Calculated properties

Compound & Space group & Functional & Remark & Result & measured \\
\hline
Sn$_4$Cu$_3$CaO$_{12}$ & Im$\bar{3}$ & hybrid DFT (HSE06) & - & calculated min. direct gap 3.24 eV; ρ 6.64 g/cm³; ΔE vs. competing phases 19 meV atom⁻¹ & - \\
NaCuO2 & C2/m & DFT (r2SCAN) & - & calculated min. direct gap 1.30 eV & - \\
Al$_2$GaN$_3$ & Cmc2$_1$ & hybrid DFT (HSE06) & - & calculated min. direct gap 4.80 eV; calculated band-gap energy (incl. SOC) 4.79 eV; ρ 4.29 g/cm³; ΔE vs. competing phases 2 meV atom⁻¹ & Al2GaN3 (alloy, P63mc): band gap 4.87 eV (film, optical transmittance and reflectance) \\
HgCdS2 & P3m1 & hybrid DFT (HSE06) & - & calculated min. direct gap 1.18 eV & - \\
AlCa$_2$O$_3$Cl & P4/nmm & hybrid DFT (HSE06) & - & calculated min. direct gap 6.61 eV; ρ 3.16 g/cm³; ΔE vs. competing phases 24 meV atom⁻¹ & - \\
Sr$_3$Ge$_2$O$_7$ & P$\bar{1}$ & hybrid DFT (HSE06) & - & calculated min. direct gap 5.01 eV & - \\
Ca6PbO8 & Fm-3m & hybrid DFT (HSE06) & - & calculated min. direct gap 3.45 eV & - \\
Mo$_2$Zn$_3$O$_9$ & P2$_1$/m & hybrid DFT (HSE06) & - & calculated min. direct gap 4.55 eV; calculated band-gap energy (incl. SOC) 4.44 eV & - \\
Mg3TeO6 & R-3 & hybrid DFT (HSE06) & - & calculated min. direct gap 5.40 eV; calculated band-gap energy (incl. SOC) 5.16 eV & - \\
orthorhombic lanthanum gallate & - & HSEsol & - & calculated min. direct gap 5.75 eV; ρ 7.42 g/cm³; ΔE vs. competing phases -21 meV atom⁻¹ & band gap 4.4 eV, density 7.208 g/cm³ (perovskite, from unit-cell volume) \\
Sm3SiS6Cl & P21 & hybrid DFT (HSE06) & 4f levels left out & calculated min. direct gap 2.72 eV; calculated band-gap energy (incl. SOC) 2.66 eV & - \\
WLiNa$_3$O$_5$ & P$\bar{1}$ & hybrid DFT (HSE06) & - & calculated min. direct gap 5.05 eV; calculated band-gap energy (incl. SOC) 4.97 eV & - \\
SnIn$_2$Br$_6$ & R3 & HSE06+D3 & - & calculated min. direct gap 3.33 eV; calculated band-gap energy (incl. SOC) 2.93 eV; ρ 4.77 g/cm³; ΔE vs. competing phases 29 meV atom⁻¹ & - \\
MoMg$_2$O$_5$ & C2/m & hybrid DFT (HSE06) & - & calculated min. direct gap 4.35 eV & - \\
ZnCd$_2$Te$_3$ & Cc & r²SCAN+rVV10 & - & calculated min. direct gap 1.34 eV & - \\
PdSe2 & C2/c & DFT (r2SCAN) & - & calculated min. direct gap 0.23 eV; calculated band-gap energy (incl. SOC) 0.14 eV & PdSe2 (layered pentagonal, Pbca): band gap 0.49 eV (300 K, photoconductor spectral response) \\
AlSiCN & Pmn2$_1$ & hybrid DFT (HSE06) & - & calculated min. direct gap 4.79 eV & - \\
CdHCl$_3$ & P2$_1$/m & hybrid DFT (HSE06) & - & calculated min. direct gap 5.15 eV & - \\
SnHf$_3$O$_8$ & P1 & hybrid DFT (HSE06) & - & calculated min. direct gap 5.37 eV & - \\
AlInCu$_2$Se$_2$S$_2$ & P1 & hybrid DFT (HSE06) & - & calculated min. direct gap 1.77 eV; calculated band-gap energy (incl. SOC) 1.75 eV & - \\
thallium bismuth selenide (TlBiSe$_2$) & R$\bar{3}$m & hybrid DFT (HSE06) & - & calculated min. direct gap 0.50 eV; calculated band-gap energy (incl. SOC) 0.12 eV & - \\
HgBa$_2$O$_2$Cl$_2$ & C2/m & hybrid DFT (HSE06) & - & calculated min. direct gap 5.53 eV & - \\
MgSrH$_4$ & Cmc2$_1$ & hybrid DFT (HSE06) & - & calculated min. direct gap 4.25 eV & - \\
GaInAg$_2$O$_4$ & P$\bar{3}$m1 & hybrid DFT (HSE06) & - & calculated min. direct gap 2.74 eV; calculated band-gap energy (incl. SOC) 1.73 eV & - \\